| Crystal | Theory | Average volume per atom [A^3/atom] | measured |
|---|---|---|---|
| half-Heusler MgCuSb | PBE | 20.4 | volume 19.55 Å³/atom (diffraction) |